PBEsol gives SrTeO4 [P2/c] an atomic volume of 14.5 Å3/atom. In experiments on SrTeO4 (Pbcn), the volume is 15.40 Å³/atom (295 K, diffraction).
r²SCAN gives Al3InP3As [P3m1] an atomic volume of 22.4 Å3/atom.
LDA predicts that Ag2O3 [Fdd2] has an atomic volume of 11.9 Å3/atom. Experiment gives Ag2O3 (Fdd2) a volume of 12.36 Å³/atom (diffraction).
MS0 gives Zn2MgS3 [I-4m2] an atomic volume of 20.6 Å3/atom.
LDA predicts that AlCuIrNb [F-43m] has an atomic volume of 14.1 Å3/atom.
r²SCAN predicts that CuLi [Pm-3m] has an atomic volume of 12.3 Å3/atom.
LDA gives L12 SnNi3 [Pm-3m] (+1.6% uniaxial strain along [001]) an atomic volume of 12.1 Å3/atom. Experiment gives unstrained SnNi3 (Pm-3m) a volume of 13.03 Å³/atom (diffraction).
MACE-MPA-0 (machine-learned potential) predicts that RhRuReGe [F-43m] has an atomic volume of 14.7 Å3/atom.
MACE-MPA-0 (machine-learned potential) predicts that InVO2 [R-3m] has an atomic volume of 13.7 Å3/atom.
rVV10 gives I [P2/c] (-2% biaxial strain in the (001) plane) an atomic volume of 41.7 Å3/atom. Measurements on unstrained I (Cmce) find a volume of 42.63 Å³/atom (diffraction).
HSE03 predicts that CdScLaLi [F-43m] has an atomic volume of 26.2 Å3/atom.
SG4 predicts that CdMg3Se4 [P-4m2] has an atomic volume of 26.6 Å3/atom.
PBEsol gives CoRuZrSc [P4mm] (-2.4% biaxial strain in the (100) plane) an atomic volume of 15.3 Å3/atom.
PET-OMAD-S+D3(BJ) (machine-learned potential) gives GaBNAs [P-6m2] an atomic volume of 15.1 Å3/atom.
PBEsol predicts that Sn2NiSrGe [I4mm] has an atomic volume of 22.1 Å3/atom.
MACE-MPA-0 (machine-learned potential) gives NiBaO3 [P63mc] (+2.4% uniaxial strain along [1-100]) an atomic volume of 13.9 Å3/atom. Measurements on unstrained NiBaO3 (P63mc) find a volume of 13.20 Å³/atom (diffraction).
HSE06 gives GaInCs2Se4 [C2] an atomic volume of 37.6 Å3/atom.
SG4 gives α-FeSi2 (-1.6% biaxial strain in the (001) plane) an atomic volume of 11.9 Å3/atom. Experiment gives unstrained FeSi2 (P4/mmm) a volume of 12.47 Å³/atom (diffraction).
LDA predicts that CdI2-type SiS2 (at 1.5 GPa) has an atomic volume of 16.8 Å3/atom. In the lab, SiS2 (I-42d) at ambient pressure shows a volume of 21.34 Å³/atom (diffraction).
PBEsol gives LiAsF6 [Fm-3m] an atomic volume of 13.6 Å3/atom.
PET-MAD-S 1.6 (machine-learned potential) predicts that K2PdF3Cl [Amm2] has an atomic volume of 19.7 Å3/atom.
PET-OMat-S (machine-learned potential) predicts that ThNa2As2 [P-3m1] has an atomic volume of 26.8 Å3/atom.
r2SCAN+D3(BJ) gives Si3GeS6Se2 [P1] an atomic volume of 25.7 Å3/atom.
PBEsol gives Au3PSe4 [Pmn21] an atomic volume of 23.2 Å3/atom.